Simulation summary

compound & space group & system & method & remark & volume per atom [A^3/atom] & measured \\
\hline
trigonal Hg2ZnSeTe2 & P3m1, no. 156 & at 2 GPa & r²SCAN & - & 29.9 & - \\
Sr2Ca2SiGe & Imma & +3% biaxial strain in the (001) plane & r²SCAN & - & 32.6 & - \\
rhombohedral InGaAl3Sb5 & R3m, no. 160 & +3% biaxial strain in the (0001) plane & r²SCAN & - & 31.9 & - \\
beta-dichromium nitride & - & - & GGA-PBEsol & - & 9.4 & volume = 9.97 Å³/atom (diffraction) \\
rhombohedral Gd6TaO12 & R-3, no. 148 & - & MACE-MPA-0 (machine-learned potential) & - & 14.3 & - \\
TiTa2W6 & P-31m & - & GGA-PBEsol & - & 16.0 & - \\
trigonal Li2ThBi2 & P-3m1, no. 164 & at 3 GPa & HSE12+SOC & - & 26.2 & - \\
In4NPAs2 & P-4m2 & - & SCAN & - & 23.9 & - \\
monoclinic Ta9Ir & C2/m, no. 12 & -2% uniaxial strain along [010] & SevenNet-l3i5 (machine-learned potential) & - & 17.9 & - \\
trigonal Sc2CI2 & P-3m1, no. 164 & - & rev-vdW-DF2 & - & 22.9 & - \\
Pb2GeSiP4 & I-4 & - & SCAN+rVV10 & - & 22.9 & - \\
hexagonal chromium titanium aluminum carbide (TiCr2AlC2) & P6_3/mmc, no. 194 & - & HSEsol & doubtful & 11.2 & - \\
tetragonal Y2CoNi4Si3 & P-4m2, no. 115 & +1% uniaxial strain along [100] & GGA-PBEsol & - & 14.4 & - \\
orthorhombic mercury(II) chloride (HgCl2) & Pnma, no. 62 & +4.5% biaxial strain in the (100) plane & HSE06+D3 & doubtful: two programs disagree under rev-vdW-DF2 & 31.4 & unstrained HgCl2 (Pnma): volume = 27.37 Å³/atom (diffraction) \\
RbNaMgCdBi2 & Pmm2 & - & HSE & - & 34.3 & - \\
tetragonal Nb2MnFeIr2Al2 & P-4m2, no. 115 & - & DFT-LDA & - & 13.6 & - \\